First-principles data

1. FeCo2 (space group I4/mmm), pH: 7: a Pourbaix diagram (r2SCAN, with tabulated energies of ions and oxides) ΔG_pbx (pH 7, 1.23 V) 3.00 eV/atom, atomic fraction lost to dissolution or gas evolution at pH 7 and 1.23 V (excluding O and H) 0.00 %, V(O-containing solid products)/V(parent) at pH 7, E = 1.23 V 2.5
2. La2SnO2 (space group I4/mmm), pH: 7: a Pourbaix diagram (r2SCAN, with tabulated energies of ions and oxides) ΔG_pbx (pH 7, 1.23 V) 2.39 eV/atom, atomic fraction lost to dissolution or gas evolution at pH 7 and 1.23 V (excluding O and H) 67 %, V(O-containing solid products)/V(parent) at pH 7, E = 1.23 V 0.3
3. Rb2PdF5 (space group P4/mmm), pH: 7: a Pourbaix diagram (r2SCAN, with tabulated energies of ions and oxides) ΔG_pbx (pH 7, 1.23 V) 0.49 eV/atom, atomic fraction lost to dissolution or gas evolution at pH 7 and 1.23 V (excluding O and H) 88 %, V(O-containing solid products)/V(parent) at pH 7, E = 1.23 V 0.2
4. NbS (space group P-6m2), pH: 7: a Pourbaix diagram (r2SCAN, with tabulated energies of ions and oxides) ΔG_pbx (pH 7, 1.23 V) 6.90 eV/atom, atomic fraction lost to dissolution or gas evolution at pH 7 and 1.23 V (excluding O and H) 50 %, V(O-containing solid products)/V(parent) at pH 7, E = 1.23 V 1.4
5. YAu3Ga2 (space group C2/m), pH: 7: a Pourbaix diagram (r2SCAN, with tabulated energies of ions and oxides) ΔG_pbx (pH 7, 1.23 V) 2.80 eV/atom, atomic fraction lost to dissolution or gas evolution at pH 7 and 1.23 V (excluding O and H) 17 %, V(O-containing solid products)/V(parent) at pH 7, E = 1.23 V 0.5
6. Mg2Rh4GaGe (space group P4/mmm), pH: 7: a Pourbaix diagram (r2SCAN, with tabulated energies of ions and oxides) ΔG_pbx (pH 7, 1.23 V) 3.40 eV/atom, atomic fraction lost to dissolution or gas evolution at pH 7 and 1.23 V (excluding O and H) 38 %, V(O-containing solid products)/V(parent) at pH 7, E = 1.23 V 1.4
7. FePt2 (space group I4/mmm), pH: 7: a Pourbaix diagram (r2SCAN, with tabulated energies of ions and oxides) ΔG_pbx (pH 7, 1.23 V) 1.59 eV/atom, atomic fraction lost to dissolution or gas evolution at pH 7 and 1.23 V (excluding O and H) 0.00 %, V(O-containing solid products)/V(parent) at pH 7, E = 1.23 V 2.1
8. SrSb3O6 (space group R-3), pH: 7: a Pourbaix diagram (r2SCAN, with tabulated energies of ions and oxides) ΔG_pbx (pH 7, 1.23 V) 0.69 eV/atom, atomic fraction lost to dissolution or gas evolution at pH 7 and 1.23 V (excluding O and H) 25 %, V(O-containing solid products)/V(parent) at pH 7, E = 1.23 V 0.9
9. RbSn2Sb2 (space group C2/m), pH: 7: a Pourbaix diagram (r2SCAN+rVV10, with tabulated energies of ions and oxides) ΔG_pbx (pH 7, 1.23 V) 4.58 eV/atom, atomic fraction lost to dissolution or gas evolution at pH 7 and 1.23 V (excluding O and H) 60 %, V(O-containing solid products)/V(parent) at pH 7, E = 1.23 V 0.4
10. SrIrIn2 (space group Cmcm), pH: 7: a Pourbaix diagram (r2SCAN+rVV10, with tabulated energies of ions and oxides) ΔG_pbx (pH 7, 1.23 V) 4.15 eV/atom, atomic fraction lost to dissolution or gas evolution at pH 7 and 1.23 V (excluding O and H) 25 %, V(O-containing solid products)/V(parent) at pH 7, E = 1.23 V 1.6
11. Li2CuSn2 (space group I41/amd), pH: 7: a Pourbaix diagram (r2SCAN+rVV10, with tabulated energies of ions and oxides) ΔG_pbx (pH 7, 1.23 V) 3.77 eV/atom, atomic fraction lost to dissolution or gas evolution at pH 7 and 1.23 V (excluding O and H) 40 %, V(O-containing solid products)/V(parent) at pH 7, E = 1.23 V 1.0
12. PrAsSe (space group P4/nmm), pH: 7: a Pourbaix diagram (r2SCAN+rVV10, with tabulated energies of ions and oxides) ΔG_pbx (pH 7, 1.23 V) 4.53 eV/atom, atomic fraction lost to dissolution or gas evolution at pH 7 and 1.23 V (excluding O and H) 33 %, V(O-containing solid products)/V(parent) at pH 7, E = 1.23 V 1.1
13. Sr2Cu2CoO2Se2 (space group I4/mmm), pH: 7: a Pourbaix diagram (r2SCAN+rVV10, with tabulated energies of ions and oxides) ΔG_pbx (pH 7, 1.23 V) 1.57 eV/atom, atomic fraction lost to dissolution or gas evolution at pH 7 and 1.23 V (excluding O and H) 57 %, V(O-containing solid products)/V(parent) at pH 7, E = 1.23 V 0.4